Calculated properties

Compound & Symmetry & Case & Theory & V/N [A^3/atom] & lab value \\
\hline
BaTl2Se2O8 & R-3m, rhombohedral & - & DFT-r2SCAN & 17.0 & - \\
Ti2CN & P-3m1, trigonal & ordering with P-3m1 symmetry, 33% of pairs unlike & DFT-r2SCAN & 9.9 & - \\
C7H4Cl2O & P21, monoclinic & at 4 GPa & r2SCAN+rVV10 & 10.0 & C7H4Cl2O (P21) at ambient pressure: volume = 12.56 Å³/atom (120 K, diffraction) \\
Au2In4Sn & I4mm & -3.6% uniaxial strain along [001] & PET-OMat-S (machine-learned potential) & 24.8 & - \\
Sr2ScNbO6 & P4/mbm & - & DFT-HSE06 & 13.2 & - \\
ordered ZnSe0.2Te0.8 & I-4m2, tetragonal & - & vdW-DF2 & 30.0 & - \\
BiSbSe3 & Cc, monoclinic & - & revTPSS & 27.5 & - \\
C26H10N4 & P-1, triclinic & at 4 GPa & DFT (LDA) & 8.5 & C26H10N4 (P-1) at ambient pressure: volume = 12.45 Å³/atom (100 K, diffraction) \\
ordered Ca2Ir2GaSi0.5Ge0.5 & I4mm, tetragonal & - & PET-OMat-S (machine-learned potential) & 20.9 & - \\
Sr2PtCoSi2 & P-4m2, tetragonal & +0.8% biaxial strain parallel to (001) & DFT-r2SCAN & 24.0 & - \\
chloranil (C6Cl4O2) & - & +1.5% biaxial strain parallel to (001) & HSE06+D3 & 18.0 & unstrained C6Cl4O2 (P21/c): volume = 16.71 Å³/atom (123 K, diffraction) \\
ZrW2S4Se2 & P-3m1 & - & GFN1-xTB (tight binding) & 18.7 & - \\